First-principles data

compound  space group  case  functional  remark  result  experiment
Mg2ZnCdPt2O8  Imm2  -0.5% uniaxial strain along [010]  PBEsol  -  lowest optical phonon frequency at Γ (imaginary shown as negative) 107.4 cm⁻¹  -
fcc Ca  Fm-3m  -  PBEsol  -  volume per atom 40.6 A^3/atom  volume = 43.93 Å³/atom (298 K, diffraction)
CdPb3Sn2S6  No. 6  at 6 GPa  PBEsol  -  volume per atom 22.2 A^3/atom  -
TeCl3  No. 8  at 4 GPa  r2SCAN+D3(BJ)  -  lowest optical phonon frequency at Γ (imaginary shown as negative) 60.89 cm⁻¹  -
spinel zinc gallate  No. 227  at 1.5 GPa  r2SCAN  -  unit cell dimension a 8.327 Å; crystal density 6.184 g/cm^3; mean distance to the closest neighbouring atom 1.975 Å; shortest Ga–neighbor distance in the first coordination shell 1.991 Å; largest Ga–ligand distance in the first coordination shell 1.991 Å; ΔV/V -0.747 %  ZnGa2O4 (Fd-3m) at ambient pressure: density = 6.1544 g/cm³; ZnGa2O4 (spinel, Fd-3m) at ambient pressure: a = 8.37 Å
alpha-tungsten diphosphide  -  -3% biaxial strain in the (100) plane  PBEsol  -  volume per atom 13.8 A^3/atom  unstrained WP2 (C2/m): volume = 14.60 Å³/atom (diffraction)
HfMoS3Te  P3m1  -  MS2  doubtful: the cells may be in different spin or electronic states, so their differences needn't come from the stated change  electronic DOS in a window of about ±0.2 eV centered on the Fermi energy 0.584 states/eV per atom  -
BiInSe2  No. 166  -  PET-OMAD-S (machine-learned potential)  -  bulk modulus 42 GPa  -
TaAu3Zn2  No. 123  -  vdW-DF-C09  -  electronic DOS in a window of about ±0.2 eV centered on the Fermi energy 0.350 states/eV per atom  -
ordered Mg0.5Zn0.5S  No. 160  -4.5% biaxial strain in the (0001) plane  PBEsol  -  energy difference ΔE with respect to the unstrained lattice 36.38 meV per atom; average in-plane stress (σ_xx + σ_yy)/2 (tensile > 0) -6.263 GPa  -
Cs2BaH4  No. 139  -  PBEsol  -  formation energy from the elements -0.27 eV/atom  -
MgYScAl  F-43m  -  HSE06  -  elastic tensor component C44 72.19 GPa; ν (Hill average) 0.214; longitudinal acoustic velocity (polycrystalline average) 5.973 km s⁻¹; S-wave velocity of the polycrystalline material 3.602 km s⁻¹; θ_D from elastic constants 418.5 K  -
YPdGa6  No. 123  -  PBEsol  -  lowest optical phonon frequency at Γ (imaginary shown as negative) 31.95 cm⁻¹  -
Ge2Pb5C  No. 25  -  HSE06  doubtful: it relaxed to a cell whose proportions differ from the given one's by over 8%  lowest optical phonon frequency at Γ (imaginary shown as negative) 13.07 cm⁻¹  -
CsLiCdTeSe  C2221  -  AM05  -  maximum phonon frequency at Γ (simulation cell) 305.1 cm⁻¹; formation energy referenced to the I-4m2 phases of CsLiCdTe2 and CsLiCdSe2 7.522 meV per atom  -
HfMoCu  No. 129  -  AM05  -  formation energy from the elements -0.15 eV/atom  -